Crystal & Space group & Case & Functional & Remark & Result & measured \\
\hline
Mg$_{3}$TiCo$_{3}$Rh & I2$_{1}$2$_{1}$2$_{1}$, orthorhombic & - & r2SCAN & - & electronic density of states near the Fermi level (within about 0.4 eV) 0.702 states/eV per atom; alloy formation enthalpy from the P4/mmm parent compounds Mg$_{3}$TiRh$_{4}$ and Mg$_{3}$TiCo$_{4}$ 5.299 meV/atom & - \\
InAl$_{3}$As$_{3}$Sb & Cm, monoclinic & - & PBEsol & - & bulk modulus B 63 GPa & - \\
Ba$_{3}$Lu$_{2}$O$_{5}$Te & P4/mmm, tetragonal & - & r2SCAN & - & V/N 20 A^3/atom & - \\
Zr$_{2}$SnSiTe$_{2}$ & P-4m2, tetragonal & Hf replacing Zr, 1 out of 8 & SCAN & - & computed HOMO-LUMO energy gap ΔE$_{HL}$ 0.000 eV & - \\
AlB2-type HfB$_{2}$ & - & F replacing B, 1 out of 16 & LDA & doubtful: it includes the strain energy of another functional's geometry & substitutional energy 2.9 eV & - \\
SnSi6 & C2/m & neutral Si vacancy (site 3 of 6), 42-atom cell, Sn-rich & SCAN & doubtful: it includes the strain energy of another functional's geometry & formation energy E$_{f}$ 2.4 eV & - \\
Y8GeAs4S3 & R-3m & Sn substituting for As (site 2 of 2), 1 in 8 & PBEsol & - & substitutional energy 2.3 eV & - \\
NbW$_{3}$ & Fm-3m, cubic & (110)-oriented surface, 6.7-Å-thick slab & MS-PBEl & - & electronic density of states near the Fermi level (within about 0.2 eV) 1.026 states/eV per atom & - \\
ScInAl$_{2}$N$_{4}$ & Pmm2, orthorhombic & neutral Al monovacancy (site 1 of 2), vs. pure elements, 32 atoms/cell & TM & doubtful: it includes the strain energy of another functional's geometry & formation energy E$_{f}$ 7.3 eV & - \\
L12 Pt$_{3}$In & Pm-3m, cubic & Mo replacing In, 1 out of 8 & r2SCAN & - & substitutional energy 0.1 eV & - \\
AgSn$_{4}$Se$_{5}$ & I4/m, tetragonal & (100)-oriented surface, 9.2-Å-thick slab & LDA & doubtful: it includes the strain energy of another functional's geometry & surface formation energy 0.5 J/m² & - \\
FeCo$_{5}$Pt$_{4}$ & Amm2, orthorhombic & - & BEEF-vdW & doubtful: it includes the strain energy of another functional's geometry & E$_{f}$ 0.0 eV per atom & - \\
ZnAl2SnN4 & Pm & neutral Sn vacancy, 32-atom cell & DD-RSH-CAM & doubtful: the run may have ended in a false, metastable or unconverged electronic or spin state & computed largest energy gap near the Fermi level 0.593 eV; computed HOMO-LUMO energy gap ΔE$_{HL}$ 0.000 eV & - \\
MnFe$_{4}$Co$_{2}$ & Fmm2, orthorhombic & - & r2SCAN & - & E$_{f}$ 0.0 eV per atom & - \\
AgNCO & Cmcm, orthorhombic & - & M05-2X & - & computed largest energy gap near the Fermi level 6.170 eV; computed HOMO-LUMO energy gap ΔE$_{HL}$ 6.170 eV & optical gap = 4.0 eV (optical) \\
6H-Ba$_{4}$Ta$_{2}$O$_{9}$ & P6$_{3}$/m, hexagonal & Cs replacing Ba (site 2 of 3), 1 out of 8 & PBEsol & - & cell spin magnetic moment 1 μB; largest local spin magnetic moment μ$_{spin}$ 0.100 μB & - \\